First-principles data

At the r2SCAN meta-GGA level, BaBi2O6 (P-31m) shows a lattice thermal conductivity along the a axis at 300 K from the Boltzmann transport equation with r2SCAN of 4.94 W/(m·K), a κ_ph(300 K) parallel to b from the Peierls–Boltzmann equation at the r²SCAN level of 4.94 W/(m·K), a phonon thermal conductivity along the c axis at 300 K from r2SCAN Boltzmann transport calculations of 2.61 W/(m·K), a thermal-conductivity-weighted median phonon mean free path at 300 K from r2SCAN BTE calculations of 21.5 nm, a Tr(κ_L)/3 of the isotopically pure material at 300 K (BTE, r2SCAN functional) of 4.17 W/(m·K) and a relative weight of four-phonon processes in the scattering of heat-conducting phonons at 300 K (r2SCAN Boltzmann transport) of 6.7 %.

At the r2SCAN+rVV10 level, chalcopyrite copper aluminum disulfide shows a lattice thermal conductivity along the a axis at 300 K from the Boltzmann transport equation with r2SCAN of 7.72 W/(m·K), a κ_ph(300 K) parallel to b from the Peierls–Boltzmann equation at the r²SCAN level of 7.72 W/(m·K), a phonon thermal conductivity along the c axis at 300 K from r2SCAN Boltzmann transport calculations of 7.25 W/(m·K), a thermal-conductivity-weighted median phonon mean free path at 300 K from r2SCAN BTE calculations of 309.6 nm, a Tr(κ_L)/3 of the isotopically pure material at 300 K (BTE, r2SCAN functional) of 7.59 W/(m·K) and a relative weight of four-phonon processes in the scattering of heat-conducting phonons at 300 K (r2SCAN Boltzmann transport) of 14.5 %.

According to r2SCAN meta-GGA, monoclinic Ga2Te3 (gallium(III) telluride) (#9) has a lattice thermal conductivity along the a axis at 300 K from the Boltzmann transport equation with r2SCAN of 3.50 W/(m·K), a κ_ph(300 K) parallel to b from the Peierls–Boltzmann equation at the r²SCAN level of 2.67 W/(m·K), a phonon thermal conductivity along the c axis at 300 K from r2SCAN Boltzmann transport calculations of 3.76 W/(m·K), a thermal-conductivity-weighted median phonon mean free path at 300 K from r2SCAN BTE calculations of 77.4 nm, a Tr(κ_L)/3 of the isotopically pure material at 300 K (BTE, r2SCAN functional) of 3.31 W/(m·K) and a relative weight of four-phonon processes in the scattering of heat-conducting phonons at 300 K (r2SCAN Boltzmann transport) of 11.0 %. In the lab, Ga2Te3 (F-43m) shows a thermal conductivity of 0.013 W/(cm K). In the lab, Ga2Te3 (defect zinc-blende, F-43m) shows a thermal conductivity of 0.5 W/(m K) (polycrystal, approximate, sintered pellet with in-plane vacancies, nearly temperature independent).

At the r2SCAN meta-GGA level, Sc4Ga2O (I4/mmm) (remark: without scattering by electrons; metallic, and in good metals electrons carry most of the heat; the lattice part leaves out scattering by electrons, so may be too high) shows a lattice thermal conductivity along the a axis at 300 K from the Boltzmann transport equation with r2SCAN of 8.39 W/(m·K), a κ_ph(300 K) parallel to b from the Peierls–Boltzmann equation at the r²SCAN level of 8.39 W/(m·K), a phonon thermal conductivity along the c axis at 300 K from r2SCAN Boltzmann transport calculations of 2.87 W/(m·K), a Tr(κ_L)/3 of the isotopically pure material at 300 K (BTE, r2SCAN functional) of 6.60 W/(m·K) and a lattice thermal conductivity along the most conductive direction at 300 K (r2SCAN) of 8.39 W/(m·K).

According to r2SCAN+rVV10, hexagonal ordered InSe0.75S0.25 (#186) has a lattice thermal conductivity along the a axis at 300 K from the Boltzmann transport equation with r2SCAN of 11.09 W/(m·K), a κ_ph(300 K) parallel to b from the Peierls–Boltzmann equation at the r²SCAN level of 11.09 W/(m·K), a phonon thermal conductivity along the c axis at 300 K from r2SCAN Boltzmann transport calculations of 0.85 W/(m·K), a thermal-conductivity-weighted median phonon mean free path at 300 K from r2SCAN BTE calculations of 77.2 nm, a Tr(κ_L)/3 of the isotopically pure material at 300 K (BTE, r2SCAN functional) of 7.82 W/(m·K) and a relative weight of four-phonon processes in the scattering of heat-conducting phonons at 300 K (r2SCAN Boltzmann transport) of 14.9 %.

At the r2SCAN meta-GGA level, cubic ordered In0.875Al0.125P (#216) shows a lattice thermal conductivity along the a axis at 300 K from the Boltzmann transport equation with r2SCAN of 36.78 W/(m·K), a κ_ph(300 K) parallel to b from the Peierls–Boltzmann equation at the r²SCAN level of 36.78 W/(m·K), a phonon thermal conductivity along the c axis at 300 K from r2SCAN Boltzmann transport calculations of 36.78 W/(m·K), a thermal-conductivity-weighted median phonon mean free path at 300 K from r2SCAN BTE calculations of 504.9 nm, a Tr(κ_L)/3 of the isotopically pure material at 300 K (BTE, r2SCAN functional) of 37.12 W/(m·K) and a relative weight of four-phonon processes in the scattering of heat-conducting phonons at 300 K (r2SCAN Boltzmann transport) of 17.0 %.

At the r2SCAN meta-GGA level, thortveitite (scandium disilicate) shows a lattice thermal conductivity along the a axis at 300 K from the Boltzmann transport equation with r2SCAN of 9.58 W/(m·K), a κ_ph(300 K) parallel to b from the Peierls–Boltzmann equation at the r²SCAN level of 9.25 W/(m·K), a phonon thermal conductivity along the c axis at 300 K from r2SCAN Boltzmann transport calculations of 10.27 W/(m·K), a thermal-conductivity-weighted median phonon mean free path at 300 K from r2SCAN BTE calculations of 42.0 nm, a Tr(κ_L)/3 of the isotopically pure material at 300 K (BTE, r2SCAN functional) of 9.67 W/(m·K) and a relative weight of four-phonon processes in the scattering of heat-conducting phonons at 300 K (r2SCAN Boltzmann transport) of 15.3 %. In the lab, it shows a thermal conductivity of 9.3 W/(m K) (polycrystal, 295 K, steady-state thermoreflectance).

At the r2SCAN meta-GGA level, triclinic CaZrGeO5 (#2) shows a lattice thermal conductivity along the a axis at 300 K from the Boltzmann transport equation with r2SCAN of 2.61 W/(m·K), a κ_ph(300 K) parallel to b from the Peierls–Boltzmann equation at the r²SCAN level of 2.95 W/(m·K), a phonon thermal conductivity along the c axis at 300 K from r2SCAN Boltzmann transport calculations of 2.73 W/(m·K), a thermal-conductivity-weighted median phonon mean free path at 300 K from r2SCAN BTE calculations of 6.3 nm, a Tr(κ_L)/3 of the isotopically pure material at 300 K (BTE, r2SCAN functional) of 2.83 W/(m·K) and a relative weight of four-phonon processes in the scattering of heat-conducting phonons at 300 K (r2SCAN Boltzmann transport) of 11.3 %.